First-principles data

Measurements on Cr2MnS4 (Fd-3m) find a volume of 18.45 Å³/atom (diffraction).
Task: estimate the vdW-DF3-opt2 result for spinel Cr2MnS4.
Answer: mean atomic volume 17.6 Å³ per atom

Q: What does revPBE+D3 give for CuF (space group F-43m)?
A: The mean atomic volume is 14.2 Å³ per atom.

When Pd3Lu (Pm-3m) is measured, the volume is 16.43 Å³/atom (diffraction).
Task: estimate the SCAN result for L12 Pd3Lu.
Answer: mean atomic volume 16.3 Å³ per atom

Experimentally, PbF2 (Fm-3m) has a volume of 18.02 Å³/atom (diffraction).
Task: estimate the OFR2 result for PbF2 (space group Fm-3m).
Answer: mean atomic volume 17.0 Å³ per atom

Task: estimate the BEEF-vdW result for tetragonal BaC2 (space group I4/mmm).
Answer: mean atomic volume 23.6 Å³ per atom

Measurements on Cs (Im-3m) find a volume of 111.66 Å³/atom (78 K, diffraction).
Q: What does MS2 give for Cs (space group Fm-3m)?
A: The mean atomic volume is 120.8 Å³ per atom.

In experiments on HgCl2 (Pnma), the volume is 27.37 Å³/atom (diffraction).
Task: estimate the PBE result for orthorhombic mercury chloride (HgCl2) (space group Pnma) (remark: it relaxed far from the starting structure).
Answer: mean atomic volume 34.0 Å³ per atom

Measurements on K2AgVS4 (Fddd) find a volume of 26.18 Å³/atom (diffraction).
Q: What does LAK give for K2AgVS4 (space group Fddd)?
A: The mean atomic volume is 26.7 Å³ per atom.

When ZrMo2 (Fd-3m) is measured, the volume is 17.92 Å³/atom (diffraction).
Q: What does r2SCAN give for C15 ZrMo2 (space group Fd-3m)?
A: The mean atomic volume is 18.3 Å³ per atom.

Q: What does PBE give for orthorhombic VPbO3Cl (space group Pnma)?
A: The mean atomic volume is 17.5 Å³ per atom.

Q: What does PBE give for CrB-type ScSi (space group Cmcm)?
A: The mean atomic volume is 18.1 Å³ per atom.

Experiment gives ZrSnS3 (Pnma) a volume of 23.63 Å³/atom (295 K, diffraction).
Q: What does r2SCAN give for orthorhombic zirconium tin sulfide (ZrSnS3) (space group Pnma)?
A: The mean atomic volume is 25.0 Å³ per atom.

Measurements on BaClF (P4/nmm) find a volume of 23.56 Å³/atom (diffraction).
Q: What does B3LYP give for zhangpeishanite (BaClF)?
A: The mean atomic volume is 24.5 Å³ per atom.

Task: estimate the PBEsol result for trigonal ZrSeS (space group P3m1).
Answer: mean atomic volume 23.5 Å³ per atom

Task: estimate the OFR2 result for CaZn2 (space group Imma).
Answer: mean atomic volume 20.0 Å³ per atom

In the lab, LaN (Fm-3m) shows a volume of 18.62 Å³/atom (diffraction).
Q: What does MS2 give for rock-salt LaN (space group Fm-3m)?
A: The mean atomic volume is 18.3 Å³ per atom.